Calculated properties

Q: What does HISS give for BiSbTe3 (space group No. 12) (remark: doubtful: it includes the strain energy of another functional's geometry)?
A: The energy of mixing from Sb2Te3 and Bi2Te3 in the P-3m1 structure is 1.109 meV/atom.

Task: estimate the GGA-PBEsol result for AgNaC2 (space group No. 123).
Answer: static dielectric constant 6.3

Task: estimate the r2SCAN+SOC result for Al2VHf (space group No. 123).
Answer: volume 16.3 Å³/atom

Q: What does rev-vdW-DF2 give for CuPd2Ca2 (space group No. 71)?
A: The calculated band gap is 0.00 eV.

Task: estimate the HSE06 result for PtRhCu2 (space group Cmmm) (on the lattice of PtAgCu2).
Answer: density of states within about 0.2 eV of the Fermi level 0.527 states/eV per atom, spin polarisation near the Fermi level -50.19 % and largest spin moment on one atom 1.212 μB

Task: estimate the r2SCAN+D3(BJ)-ATM result for Fr2K2OI2 (space group I4/mmm).
Answer: static dielectric constant 6.5

Q: What does PBE0 give for Sb2Sc2Se3STe2 (space group Cm) (remark: doubtful: it includes the strain energy of another functional's geometry)?
A: The energy of mixing from SbScSe2Te and SbScS2Te in the Cm structure is -11.11 meV/atom.

Task: estimate the GGA-PBEsol result for MgCd2STe2 (space group No. 119).
Answer: elastic Debye temperature 178.7 K

Q: What does SCAN+rVV10 give for GaPdMg (space group No. 107)?
A: The formation energy is -0.63 eV/atom.

Q: What does AM05 give for PbCa2SrTe3Se (space group No. 6)?
A: The formation energy is -1.37 eV/atom.

Q: What does PET-MAD-S 1.6 (machine-learned potential) give for TiScMg (space group No. 107)?
A: The lowest optical phonon at the zone centre (negative if imaginary) is 175.0 cm⁻¹.

Q: What does r2SCAN+D3(BJ)-ATM give for beta-Ga2O3 (space group No. 12) ((001) biaxial strain, ε = +2%)?
A: The mean electronic relative permittivity is 3.822 and the long-wavelength refractive index (mean over directions) is 1.955.
In experiments on unstrained Ga2O3 (β, C2/m), the electronic permittivity is 3.57 and the refractive index is 1.9 (approximate, near infrared).

Q: What does r²SCAN give for Pt7PdGe2 (space group No. 8)?
A: The volume is 16.1 Å³/atom.

Task: estimate the optB88-vdW result for ZnAuHfSc (space group No. 99) (remark: doubtful).
Answer: density of states within about 0.2 eV of the Fermi level 0.909 states/eV per atom and mean Fermi velocity 2.581 10⁵ m/s

Q: What does r2SCAN+D3(BJ)-ATM give for Ga4CaP4S (space group No. 160) (remark: doubtful: it includes the strain energy of another functional's geometry)?
A: The formation energy is -0.76 eV/atom.

Q: What does GGA-PBEsol give for WC-type NbN (space group No. 187) (remark: doubtful)?
A: The resistivity from phonons at 300 K (in the basal plane) is 27.69 μΩ cm, the resistivity from phonons at 300 K (along c) is 38.74 μΩ cm, the electron-phonon coupling constant λ is 0.101 and the electrons' mean free path at 300 K is 20.21 nm.
As measured, NbN (Fm-3m) has an electron–phonon coupling constant of 0.906 (by McMillan's formula). As measured, NbN (fcc, Fm-3m) has a resistivity of 78 μΩ cm. As measured, NbN (phase not stated) has a resistivity of 78 μΩ cm.